First-principles data

Q: What does r2SCAN give for Nb5Ni2B5 (niobium nickel boride) (Cmcm, No. 63)?
A: The shear elastic modulus is 192 GPa and the E is 464 GPa.

Task: estimate the r2SCAN result for KCuB3Se (I4/mmm).
Answer: theoretical energy gap 0.83 eV

Q: What does r²SCAN+U give for MoReO6 (molybdenum rhenium oxide) (Fm-3m, No. 225)?
A: The theoretical energy gap is 0.00 eV.

Task: estimate the r2SCAN result for Hf5N2 (hafnium nitride) (C2/c, No. 15).
Answer: net magnetization 0.00 μ_B/atom

Q: What does r2SCAN give for Al5RhTe3O18 (Cmm2, No. 35)?
A: The average volume per atom is 9.8 Å³ per atom.

Task: estimate the r²SCAN+U result for Cu2Ta4O11 (copper tantalum oxide) (P2_1, No. 4).
Answer: volumetric mass density 8.13 g cm⁻³

Task: estimate the r²SCAN+rVV10 result for Rb2BaSnTe4 (rubidium barium tin telluride) (I-42m, No. 121).
Answer: volumetric mass density 4.98 g cm⁻³, energy above the convex hull of competing phases 12 meV atom⁻¹ and energy of cohesion 3.32 eV per atom

Q: What does r2SCAN give for ScTeSe (P-1, No. 2)?
A: The formation energy from the elements is -1.39 eV per atom.

Q: What does r²SCAN+rVV10 give for a (110)-oriented surface of Ba2HgTaO6 (barium mercury tantalum oxide) (Fm-3m, No. 225)?
A: The surface energy per unit area is 1.03 J m⁻².

Task: estimate the r2SCAN result for Si3Te2O12 (R-3, No. 148).
Answer: bulk modulus B 73 GPa

Task: estimate the r2SCAN result for a (110)-oriented Ca3Ga2Si3O12 surface (Ia-3d, No. 230).
Answer: surface energy per unit area 1.72 J m⁻²

Q: What does HSE06 give for Cu2InAlSe4 (copper indium aluminum selenide) (I-4, No. 82)?
A: The theoretical energy gap is 1.47 eV.

Task: estimate the r²SCAN+rVV10 result for PbCuScTe3 (lead copper scandium telluride) (Cmcm, No. 63).
Answer: net magnetization 0.00 μ_B/atom

Q: What does optB86b-vdW give for Li3Ir intermetallic (Fm-3m, No. 225)?
A: The average volume per atom is 13.1 Å³ per atom.

Q: What does r²SCAN+rVV10 give for a (201)-oriented As2Se3 surface (C2/m, No. 12)?
A: The surface energy per unit area is 0.22 J m⁻².

In experiments on YOF (R-3m), the band gap is 7.2 eV (powder).
Q: What does evGW0 give for rhombohedral YOF (R-3m)?
A: The theoretical energy gap is 7.93 eV.